Simulation summary

CoGe₇ (P3̄m1) by r2SCAN meta-GGA => formation energy 0.06 eV/atom
YScO₂(O₂) (Cm) by r2SCAN meta-GGA => formation energy -3.15 eV/atom
PdCu₂Sb₂ (P2₁/m) by r2SCAN+rVV10 => formation energy -0.12 eV/atom
Ni₄Pd₄Cu (I4/mmm) by r2SCAN meta-GGA => formation energy 0.00 eV/atom
CuNiO₃ (P2₁/m) by r2SCAN meta-GGA => formation energy -0.75 eV/atom
Ta₂NbCo₉ (R3̄m) by r2SCAN meta-GGA => formation energy -0.06 eV/atom
Ga₂Ge₃Bi₅ (P1) by r2SCAN+rVV10 => formation energy 0.05 eV/atom
ZnS (P6422) by r2SCAN meta-GGA => formation energy -0.80 eV/atom; vs lab value: ZnS (zinc blende, F-43m): formation enthalpy = -49.2 kcal/mol, or -1.07 eV/atom (298 K)
Bi₂O₃ (bismuth(III) oxide) (Fdd2), treated as non-magnetic by r2SCAN meta-GGA => formation energy -1.13 eV/atom; vs lab value: Bi2O3 (P21/c): formation enthalpy = -570.7 kJ/mol (298 K, Kubaschewski thermochemical tables)
TlFeTe₂ (I4̄m2) by r2SCAN+rVV10 => formation energy -0.14 eV/atom
FeMoF6 (R-3) by r2SCAN+U => formation energy -2.72 eV/atom
BaSrLuBiO₆ (Pc) by r2SCANh => formation energy -2.65 eV/atom